Simulation summary

HSEsol run on orthorhombic ZnSnN2 in Pna2_1 finished: mean atomic volume = 13.1 Å3/atom
r2SCAN+U run on CaV2O5 in Pmmn finished: mean atomic volume = 12.5 Å3/atom
B3LYP run on PbTi2O6 in P-31m finished: mean atomic volume = 11.6 Å3/atom
r2SCAN+rVV10 run on Na4SnO3 in Cc finished: mean atomic volume = 16.3 Å3/atom
r2SCAN run on RhO2 in Pa-3 finished: mean atomic volume = 9.5 Å3/atom
r2SCAN run on SrZn2As2 in P-3m1 finished: mean atomic volume = 22.4 Å3/atom
r2SCAN run on orthorhombic Ag2SO4 in Fddd finished: mean atomic volume = 13.7 Å3/atom; vs experimental value: volume 13.40 Å³/atom (diffraction)
r2SCAN+rVV10 run on MgPdZn2 in Fm-3m finished: mean atomic volume = 14.7 Å3/atom
r2SCAN run on YScSiO5 in C2/c finished: mean atomic volume = 12.4 Å3/atom
r2SCAN0 run on calcite-type AlBO3 in R-3c finished: mean atomic volume = 7.8 Å3/atom; vs experimental value: volume 7.91 Å³/atom (diffraction)
r2SCAN run on Sr2BeSi2O7 in P-42_1m finished: mean atomic volume = 12.5 Å3/atom
HSEsol run on ZnBeO2 in I-42d finished: mean atomic volume = 8.8 Å3/atom
r2SCANh run on YMoO3 in Pnma finished: mean atomic volume = 12.1 Å3/atom
r2SCAN run on LiMnTiO4 in P4_322 finished: mean atomic volume = 10.5 Å3/atom
r2SCAN run on MgGeSi in Cmcm finished: mean atomic volume = 18.9 Å3/atom
HSE06 run on Ca2Zn3S5 in I-4m2 finished: mean atomic volume = 23.9 Å3/atom
HSE06 run on Na3LiGa4Si8O24 in P2 finished: mean atomic volume = 10.5 Å3/atom
r2SCAN run on LiSc4Se5S in C2/m finished: mean atomic volume = 21.5 Å3/atom
r2SCAN run on Cs2Li3GaO4 in Ibam finished: mean atomic volume = 14.9 Å3/atom
r2SCAN run on Ho2Rh6B in Fm-3m finished: mean atomic volume = 14.9 Å3/atom
optB86b-vdW run on 9R Li in R-3m finished: mean atomic volume = 20.4 Å3/atom; vs experimental value: volume 21.06 Å³/atom (20 K, diffraction)
r2SCAN run on Ca5P8 in C2/m finished: mean atomic volume = 22.5 Å3/atom
r2SCAN run on Sr3Zn2Bi4 in C2/m finished: mean atomic volume = 31.9 Å3/atom
r2SCAN run on hexagonal NdPO4 finished: mean atomic volume = 15.5 Å3/atom; vs experimental value: NdPO4 (P21/c): volume 12.14 Å³/atom (diffraction)
r2SCANh run on SrCu2GeSe4 in Ama2 finished: mean atomic volume = 23.9 Å3/atom
PBEsol run on Hf2RuAl3 in P63/mmc finished: mean atomic volume = 16.5 Å3/atom
r2SCAN run on K3NaRu2O8 in C2/c finished: mean atomic volume = 16.5 Å3/atom
r2SCAN run on CaPd5 in P6/mmm finished: mean atomic volume = 17.9 Å3/atom; vs experimental value: volume 16.15 Å³/atom (diffraction)
r2SCAN run on HfTiZnN in Cmcm finished: mean atomic volume = 13.7 Å3/atom
r2SCAN run on thortveitite-type Cd2As2O7 in C2/m finished: mean atomic volume = 13.8 Å3/atom; vs experimental value: volume 13.55 Å³/atom (293 K, diffraction)
r2SCAN run on YCu4P3 in P4/nmm finished: mean atomic volume = 14.6 Å3/atom
r2SCAN+rVV10 run on Mg2CdSe3 in Cc finished: mean atomic volume = 26.8 Å3/atom